Calculated properties

At the DFT-r2SCAN level, a neutral Ir monovacancy (4-fold site) in Sr2Ir3AgGa4 (P-4m2) (cell size N_atoms = 30) shows a density of states within about 0.4 eV of the Fermi level of 0.486 states/eV per atom.

According to DFT-r2SCAN, Al incorporated on the Te sublattice in BaH2TeO2F4 (Pmn21) (substituted fraction x = 1/4) has a calculated widest gap near the Fermi level of 3.980 eV and a calculated gap between filled and empty levels of 1.001 eV. Experimentally, undoped BaH2TeO2F4 (Pmn21) has an optical gap of 5.9 eV.